crystal & symmetry & functional & remark & calculated band gap [eV] & experiment \\
\hline
Zr2TiO6 & P42/mnm & an optimally tuned hybrid with spin-orbit coupling & - & 4.58 & - \\
LiMgCoO3 & C2/m & HSE06 & - & 4.28 & - \\
AgCu$_3$O$_4$ & P2/m, #10 & HSE06 & - & 1.36 & - \\
HfRe$_2$N$_6$ & I4$_1$/amd, #141 & HSE06 & - & 1.20 & - \\
Zn$_{16}$(O$_2$)$_2$(OH)$_{15}$F$_{13}$ & P1, #1 & HSE06 & - & 4.26 & - \\
LaTaO$_4$ & P2/c, #13 & evGW0 & - & 6.57 & - \\
Ag$_2$MgGeS$_4$ & I-4, #82 & r²SCAN+rVV10 & - & 1.72 & - \\
Bi$_2$SiS$_4$ & Ccce, #68 & r²SCAN+rVV10 & - & 0.98 & - \\
Sr$_3$Zn$_2$As$_2$S$_2$ & R-3m, #166 & G0W0 with spin-orbit coupling & - & 1.54 & - \\
MoGaAl & Cmcm, #63 & r²SCAN & - & 0.00 & - \\
PuB2O6 & C2/c & r²SCAN+rVV10 & - & 1.61 & - \\
BaInGeF & P4/nmm, #129 & HSE06 & - & 0.00 & - \\
NdZnAsO & P6$_3$mc, #186 & HSE06 & 4f levels left out & 1.80 & NdZnAsO (P4/nmm): band gap 1.9 eV (optical) \\
GaAl(BO$_3$)$_2$ & Cc, #9 & HSE06 & - & 6.17 & - \\
CsSc$_{26}$C$_{20}$ & Fm-3m, #225 & r²SCAN & - & 0.00 & - \\
TaVO$_5$ & Pnma, #62 & r²SCAN & - & 2.87 & - \\
Ca2Pt(OH)2S2 & C2/m & r²SCAN & - & 1.42 & - \\
NaAg3Hg2Ge2S8 & P-4 & DD-RSH-CAM with spin-orbit coupling & - & 2.30 & - \\
MgAl$_4$GeN$_6$ & Pmn2$_1$, #31 & HSE06 & - & 4.97 & - \\
In4Al2Si3O11 & P21212 & HSE06 & - & 1.94 & - \\
LiRaBiTe$_3$ & Cmcm, #63 & HSE06 & - & 1.56 & - \\
Na$_3$VSe$_4$ & R3c, #161 & HSE06 & - & 1.47 & - \\
ThSi2-type BaGe2 & I41/amd & r²SCAN & - & 0.00 & BaGe2 (orthorhombic, Pnma): band gap 1.0 eV \\
Hg3Al2Sn6I16Cl8 & P-1 & HSE06+D3 & - & 2.53 & - \\